Simulation summary

TaW2N3 (P-6m2), (11-20) surface, 5.8 Å film / rev-vdW-DF2 / calculated E_g 0.00 eV
tetragonal lead tungstate / HSE06@PBE / calculated E_g 4.36 eV; vs experiment: optical gap 4.2 eV (room-temperature reflectance maximum)
(0001) hcp copper surface (P63/mmc), 6.4 Å thick / PBE / calculated E_g 0.00 eV; vs experiment: bulk Cu (Fm-3m): band gap 0 eV (a metal, no gap)
(100) polar orthorhombic hafnium oxide surface (Pca21), 5.3 Å thick / LDA / calculated E_g 3.91 eV; vs experiment: bulk HfO2 (P21/c): band gap 5.9 eV
trigonal Pb6S5Se (P-3m1) / HSE06@PBE / calculated E_g 0.83 eV
(110) bcc tungsten surface, 8.9 Å thick / BLYP+SOC / calculated E_g 0.00 eV; vs experiment: bulk W (Im-3m): band gap 0 eV (a metal, no gap)
α-germanium selenide, ultrathin sheet, layer count 3 / HSE06@PBE / calculated E_g 1.56 eV; vs experiment: GeSe (Pnma): band gap 1.26 eV (nanostructure, 4 layers, diffuse reflectance)
MgIn2HfO6 (P-3m1), (11-20) surface, 7.0 Å film / r2SCAN / calculated E_g 2.34 eV
rhombohedral Zr-Ir-Au-Sn compound Zr2IrAuSn2 (R3m) / HSE06@PBE / calculated E_g 1.47 eV
monoclinic Bi5SbTe9 (Cm) / PBE0@PBE / calculated E_g 1.04 eV
(11-20) rhombohedral PbSnSeTe surface (R3m), 8.9 Å thick / PBE0@PBE / calculated E_g 1.90 eV
rhombohedral BiSbSTe2 (R3m) / LDA / calculated E_g 0.52 eV